Simulation summary

GeI2, two-dimensional (2D) nanosheet by HSE06@PBE -> calculated Eg^dir 3.217 eV
Fe2PtNi (Cmmm, orthorhombic), -3% uniaxial strain along [001] by GGA-PBE -> maximum distance from Ni to its first-shell neighbors 2.622 Å, mean transverse normal strain 0.706 %
CdF2, two-dimensional (2D) nanosheet, +0.8% uniaxial strain along a shortest lattice vector by r²SCAN -> CBM depth below vacuum 4.55 eV
tetragonal SrSnO3 by PBE+D3(BJ) (remark: doubtful: it includes the strain energy of another functional's geometry) -> E − E(Pnma) 12.14 meV per atom
HfZrTi2Mo2N6 (Pm, monoclinic), -1% biaxial strain in the (001) plane by r²SCAN -> maximum distance from Zr to its first-shell neighbors 2.256 Å, out-of-plane strain ε⊥ for the (001) orientation 0.857 %
ZnTe (F-43m) by RPBE+D4+SOC -> volume 28.0 A^3/atom [expt.: volume 28.22 Å³/atom (diffraction)]
Y2ScInN4 (I-4m2, tetragonal), +4.5% biaxial strain in the (001) plane, other dimensions held by PW91 -> CBM effective mass 0.38 m₀
defect chalcopyrite CdGa2Te4, +1% biaxial strain in the (100) plane by HSE06@PBE -> calculated VBM–CBM gap 1.74 eV
BaPbSn2O6 (Pmm2, orthorhombic) by GGA-PBEsol -> calculated VBM–CBM gap 0.96 eV
YCu2GaO4 (P-3m1) by HSEsol -> calculated VBM–CBM gap 1.96 eV
wurtzite BN, +1% biaxial strain in the (11-20) plane by non-SCC DFTB (tight binding) -> volume 6.5 A^3/atom [expt.: unstrained BN (F-43m): volume 5.91 Å³/atom (diffraction)]
CoNiCu2 (Pmm2, orthorhombic), +2% uniaxial strain along [100], other dimensions held by GGA-PBE -> electronic density of states near the Fermi level (within about 0.2 eV) 0.927 states/eV per atom, degree of spin polarisation around EF -57.57 %, largest single-site spin moment (m_max) 1.805 μ_B, total energy per atom referenced to zero strain 2.809 meV per atom
SiSn (P6_3mc, hexagonal) by LDA -> volume 26.4 A^3/atom
Sc2GeSiO7 (Cm, monoclinic) by revPBE -> calculated Eg^dir 4.620 eV
4H-C by MACE-MPA-0 (machine-learned potential) -> volume 5.8 A^3/atom [expt.: C (Fd-3m): volume 5.67 Å³/atom (diffraction)]
CaIn2 (P6_3/mmc, hexagonal), +1.2% biaxial strain in the (0001) plane by r²SCAN -> volume 27.6 A^3/atom
InS (Fm-3m) by GGA-PBE -> DOS at EF 0.527 states/eV per atom, mean Fermi speed 7.452 10⁵ m/s
Ni2Ti2N3F3 (R3, rhombohedral), +2% biaxial strain in the (0001) plane by GGA-PBE (remark: doubtful) -> hole effective mass (harmonic mean over directions) 3.237 m₀
HfTi2MoO8 (Imm2) by GGA-PBEsol -> volume 11.1 A^3/atom
PbVO3 (P4mm) by GGA-PBEsol -> volume 13.3 A^3/atom [expt.: volume 13.53 Å³/atom (300 K, diffraction)]
NbMoRuCo (Pmmm, orthorhombic), -1% biaxial strain in the (100) plane by r²SCAN -> electronic density of states near the Fermi level (within about 0.2 eV) 1.031 states/eV per atom, mean Fermi speed 4.697 10⁵ m/s
cubic GeTe by PET-OMat-S (machine-learned potential) -> volume 27.0 A^3/atom [expt.: volume 26.81 Å³/atom (diffraction)]
Sn4S2SeTe (Pm, monoclinic) by HSE06@PBE -> calculated Eg^dir 0.994 eV
Ni9Pt2Mn (P4/mmm) by MACE-MPA-0 (machine-learned potential) (remark: without LO-TO splitting) -> ω_max(Γ) 240 cm⁻¹